With LDA, we obtain for ScInGeO in R-3m a DOS within ~0.2 eV of E_F of 0.366 states/eV per atom.
Calculations on CuAuZn2Ge2 in R3m, no. 160 with WC yield a DOS within ~0.2 eV of E_F of 0.307 states/eV per atom.
Calculations on MoGeO4 in Cmmm, no. 65 with PBE yield a DOS within ~0.2 eV of E_F of 0.435 states/eV per atom.
With LDA, we obtain for a sheet of NbSe2 a DOS within ~0.2 eV of E_F of 0.862 states/eV per atom.
With PBE+D3(BJ), we obtain for BiSb3Te6 in Cm, no. 8 (+3% biaxial strain in the (100) plane) (remark: doubtful) a DOS within ~0.2 eV of E_F of 0.052 states/eV per atom.
Calculations on PtAu in P-6m2, no. 187 with LDA yield a DOS within ~0.2 eV of E_F of 0.496 states/eV per atom, a mean Fermi speed of 7.342 10⁵ m/s, a polycrystalline shear modulus in the Voigt-Reuss-Hill approximation of 58.22 GPa, a Hill-averaged Young's modulus of 161.8 GPa and an energy per atom referenced to the CuPt-type structure of 21.98 meV atom⁻¹.
Calculations on TiReS2Se2 in P-6m2, no. 187 with r2SCAN+rVV10 yield a DOS within ~0.2 eV of E_F of 0.524 states/eV per atom.
Calculations on Zr4WC5 in R-3m (+2% biaxial strain in the (0001) plane, other dimensions held) with vdW-DF-C09 yield a DOS within ~0.2 eV of E_F of 0.247 states/eV per atom, a strain energy E_s of 19.06 meV atom⁻¹ and an avg. in-plane stress (+ = tension) of 11.69 GPa.
Calculations on HfPt2Se6 in P-3m1, no. 164 (+1% uniaxial strain along [1-100], other dimensions held) with PBE+D3(BJ) yield a DOS within ~0.2 eV of E_F of 0.131 states/eV per atom, a strain energy E_s of 0.982 meV atom⁻¹ and a σ_uniaxial (tensile > 0) of 1.480 GPa.
With WC, we obtain for Ca2Ge in P63/mmc a DOS within ~0.2 eV of E_F of 0.088 states/eV per atom.
Calculations on an ultrathin sheet of HfSnSe4 (+1% uniaxial strain along a shortest lattice vector) with LDA yield a DOS within ~0.2 eV of E_F of 0.228 states/eV per atom.
With PW91, we obtain for A15 Nb3Si (at 6 GPa) a DOS within ~0.2 eV of E_F of 1.284 states/eV per atom.
With SCAN, we obtain for Co in Fm-3m a DOS within ~0.2 eV of E_F of 0.591 states/eV per atom, a mean Fermi speed of 5.460 10⁵ m/s, a spin polarisation in the vicinity of the Fermi level of -56.60 % and a maximum atom-resolved spin moment of 1.831 Bohr magnetons. When Co (cubic close-packed (fcc), nanocrystalline, Fm-3m) is measured, the ordered moment is 1.8 μB (film, 21.6 nm, for Co, 300 K, SQUID magnetometry).
Calculations on AuBSi in P63/mmc, no. 194 with LDA yield a DOS within ~0.2 eV of E_F of 0.154 states/eV per atom.
Calculations on La3Al in Pm-3m, no. 221 with LDA yield a DOS within ~0.2 eV of E_F of 1.240 states/eV per atom.
With LDA, we obtain for CoNi2Al in R-3m (on the lattice of CoCu2Al) a DOS within ~0.2 eV of E_F of 1.045 states/eV per atom, a mean Fermi speed of 2.762 10⁵ m/s, a spin polarisation in the vicinity of the Fermi level of -48.06 % and a maximum atom-resolved spin moment of 1.674 Bohr magnetons.